Simulation summary

cubic BaTiO3 (space group Pm-3m), +2.4% biaxial strain in the (111) plane
functional: PET-OMat-S (machine-learned potential)
atomic volume: 14 Å^3/atom
expt.: unstrained BaTiO3 (Pm-3m): volume 12.86 Å³/atom (diffraction)

alpha-PbO2-type SnO2 (space group Pbcn)
functional: AM05
atomic volume: 12 Å^3/atom
expt.: SnO2 (P42/mnm): volume 11.91 Å³/atom (diffraction)

In2PBr (space group No. 187)
functional: LDA
atomic volume: 33 Å^3/atom

ordered Sn0.5Ge0.5O2 (space group No. 18)
functional: SevenNet-0 (machine-learned potential)
atomic volume: 11 Å^3/atom

ordered ReS0.5Se0.75Te0.75 (space group No. 156)
functional: r²SCAN+rVV10
atomic volume: 21 Å^3/atom

PtNi7Si8 (space group No. 8), under an applied pressure of 5 GPa
functional: GFN1-xTB (tight binding)
remark: doubtful: it relaxed to a cell whose proportions differ from the given one's by over 8%
atomic volume: 14 Å^3/atom

SnSi3O8 (space group Cmmm)
functional: PBEsol
atomic volume: 9 Å^3/atom

ordered W0.5Mo0.5STe (space group No. 187)
functional: PBE+D3(BJ)
atomic volume: 20 Å^3/atom

Nb5CN4 (space group P-6m2)
functional: PBEsol
atomic volume: 11 Å^3/atom

ordered SnS0.125Te0.875 (space group No. 47)
functional: optB88-vdW
atomic volume: 33 Å^3/atom

boron nitride (space group No. 187), under an applied pressure of 2 GPa
functional: rVV10
atomic volume: 9 Å^3/atom
expt.: BN (F-43m) at ambient pressure: volume 5.91 Å³/atom (diffraction)

eta-carbide W3Mn3C
functional: PBE
atomic volume: 12 Å^3/atom

YInSc2O6 (space group R32), at 8 GPa
functional: PBEsol
atomic volume: 12 Å^3/atom

CaSnTi2O6 (space group No. 123)
functional: PBE
atomic volume: 12 Å^3/atom

ordered Sb2S1.5Te1.5 (space group No. 12), (001) biaxial strain, ε = +2%
functional: LDA
atomic volume: 29 Å^3/atom

LuAgS2 (space group No. 141), (100) biaxial strain, ε = +0.8%
functional: PET-OMat-S (machine-learned potential)
atomic volume: 22 Å^3/atom

CaYb (space group No. 59)
functional: PBEsol
atomic volume: 39 Å^3/atom

wurtzite indium arsenide
functional: PBEsol
atomic volume: 28 Å^3/atom
expt.: InAs (F-43m): volume 27.79 Å³/atom (diffraction)

cubic perovskite BaNbO3
functional: PBE
atomic volume: 14 Å^3/atom
expt.: volume 13.18 Å³/atom (diffraction)

hcp Li (space group P63/mmc), +2% uniaxial strain along [11-20]
functional: PET-MAD-S 1.6 (machine-learned potential)
atomic volume: 21 Å^3/atom
expt.: unstrained Li (P63/mmc): volume 21.34 Å³/atom (78 K, diffraction)

B11 TiAg (space group P4/nmm)
functional: EAM (force field)
atomic volume: 18 Å^3/atom
expt.: TiAg (P4/mmm): volume 17.17 Å³/atom (diffraction)

CrB-type calcium monosilicide
functional: PBEsol
atomic volume: 23 Å^3/atom
expt.: volume 24.22 Å³/atom (diffraction)

zinc-blende GaSb (space group F-43m)
functional: LDA
atomic volume: 28 Å^3/atom

LiNbBr3 (space group P63/mmc)
functional: PBEsol
atomic volume: 32 Å^3/atom

fcc niobium
functional: PBEsol
atomic volume: 18 Å^3/atom
expt.: Nb (Im-3m): volume 18.56 Å³/atom (diffraction)

TiAlN2 (space group No. 59)
functional: PBEsol
atomic volume: 9 Å^3/atom

Cu2NiSn (space group No. 216)
functional: PBE
atomic volume: 14 Å^3/atom
expt.: Cu2NiSn (Fm-3m): volume 13.26 Å³/atom (diffraction)

NiAuIn2 (space group No. 10), (100) biaxial strain, ε = +0.75%
functional: PBE
atomic volume: 21 Å^3/atom

YMo4N5 (space group P4/mmm), +3% uniaxial strain along [001]
functional: PET-OMAD-S (machine-learned potential)
atomic volume: 18 Å^3/atom

zinc metastannate (space group No. 155), under an applied pressure of 10 GPa
functional: PBEsol
atomic volume: 11 Å^3/atom

Ti2Sn3S5Se5 (space group P3m1)
functional: LDA
atomic volume: 22 Å^3/atom

Hf3SnO8 (space group No. 121)
functional: SevenNet-l3i5 (machine-learned potential)
atomic volume: 11 Å^3/atom